DFT results

With r2SCAN+rVV10, we obtain for KBH4 (space group P3m1) a D_calc of 1.30 g/cm³, a ΔE vs. competing phases of 27 meV per atom and a cohesive energy per atom of 3.20 eV per atom. As measured, KBH4 (Fm-3m) has a density of 1.17 g/cm³. With r2SCAN, we obtain for CuLaGe2 (space group Cmcm) an E_form of -0.68 eV per atom. Calculations on Sn5CdTe6 (space group R3m) with HSE06 with spin-orbit coupling yield a difference between the direct and fundamental band gaps (HSE06+SOC) of 0.00 eV and a spin–orbit lowering of the HSE06 gap Eg of 0.17 eV. Calculations on Na2NiO2 (space group Immm) with r2SCAN+rVV10 yield a mean atomic volume of 12.0 Å3/atom. In the lab, Na2NiO2 (Cmc21) shows a volume of 11.84 Å³/atom (diffraction). With r2SCAN, we obtain for AlTi2C MAX phase an energy width of the hyperbolic regime of 0.00 eV, a C* of 4, a CIE 1976 lightness (L*) of 72, a CIE a* of 1, a b* of -3 and a plasma energy (minimum over polarisation directions) of 2.20 eV. Calculations on AgPt3Zr2Sb3 (space group Imm2) with HSE06 yield a computed Eg (direct) of 0.91 eV. Calculations on CuSr2LiAs2 (space group Pmmn) with HSE06 yield a computed band gap Eg of 1.19 eV. With HSE06+D3, we obtain for AlN2H6Br3 (space group C2/m) a mean atomic volume of 13.7 Å3/atom. With r2SCAN, we obtain for AlPdMgLi (space group P4/nmm) a net magnetization of 0.00 μ_B/atom. Calculations on NiVP (space group Pnma) with a learned potential, Reuss's bound at 300 K, on a structure that the potential relaxed and DFT didn't yield a bulk modulus in the Reuss approximation at 300 K computed with a machine-learned force field of 204.5 GPa. With PBEsol, we obtain for BaV3O12AsTe (space group P63) a D_calc of 4.58 g/cm³. With r2SCAN, we obtain for MgPd6SnB (space group F-43m) an orientationally averaged coefficient of linear thermal expansion αL at 300 K from fully quasiharmonic r²SCAN calculations of 15.9 10⁻⁶/K and a magnitude of negative relative to positive mode contributions to the thermal expansion coefficient at 300 K (r2SCAN) of 0.0 %. Calculations on HgCaSrSbAs (space group Cmc21) with r2SCAN with spin-orbit coupling yield a VB-edge spin splitting Δv from r2SCAN of 3 meV, a r2SCAN-calculated Rashba SOC parameter α of the VB edge of 0.81 eV Å, a r²SCAN VB-edge uniaxial spin fraction of 100 %, a r2SCAN overall share of valence-band-edge spins along a single axis of 100 % and a conduction-band-edge spin splitting calculated with r²SCAN of 7 meV. With r2SCAN with the coupling to phonons, we obtain for NbTi2N3 (space group P63/mmc) a r2SCAN Sommerfeld coefficient of 7.13 mJ/(mol K²). Calculations on SnHfTe4 (space group Cmc21) with r2SCAN+rVV10 with independent particles and r2SCAN+rVV10's gap, at long wavelengths yield an IPA birefringence Δn(0) in the static limit of 0.671 and a long-wavelength refractive index (IPA) of 3.75. With HSE06, we obtain for TeO2 (space group P21/c) a computed band gap Eg of 3.34 eV. In the lab, TeO2 (α, P41212) shows an optical gap of 3.75 eV. With r2SCAN, we obtain for BaLiBr3 (space group Ama2) a mean atomic volume of 30.0 Å3/atom. Calculations on α″-Fe8N with PBE yield an E_form of -0.03 eV per atom. Experimentally, Fe8N (phase not stated) has a formation enthalpy of -11.286 kJ/mol (298 K). With HSE06, we obtain for NiZrSe2 (space group P3m1) a computed band gap Eg of 0.43 eV. With Boltzmann equation in PET-MAD, on a structure that the potential relaxed and DFT didn't, we obtain for YMg2ZnN3 (space group P63/mmc) (temperature: 300) a Tr(κL)/3 at 300 K (BTE, ML interatomic potential) of 13.17 W m⁻¹ K⁻¹, a MLIP-BTE lattice thermal conductivity κL in the best-conducting direction at 300 K of 14.95 W m⁻¹ K⁻¹, a κL along the lowest-κ direction at 300 K (MLIP, BTE) of 9.63 W m⁻¹ K⁻¹, a κph anisotropy ratio (max/min, 300 K, MLFF + BTE) of 1.55, an average lattice thermal conductivity without isotope scattering at 300 K from the Boltzmann transport equation with a machine-learned interatomic potential of 13.84 W m⁻¹ K⁻¹ and an average fractional linewidth Γ/ω at T = 300 K from the phonon BTE with an ML potential of 1.2 %. Calculations on NaGeAs (space group P63mc) with r2SCAN yield a computed band gap Eg of 0.54 eV. Calculations on ScMg2Ga2Al5 (space group Cmmm) with r2SCAN, for the best-conducting or the mean polarisation (remark: above a zero of ε1 at 1.78 eV that is too damped to count) yield a lowest plasmon energy for the electric field along the most conductive direction or averaged over directions of 14.68 eV. With r2SCAN+rVV10, we obtain for CdI2-type MnI2 an E_form of -0.81 eV per atom. As measured, MnI2 (P-3m1) has a formation enthalpy of -58 kcal/mol (298 K). With r2SCAN, we obtain for Tl2O (space group P-3m1) an average electron effective mass of 0.20 m_0.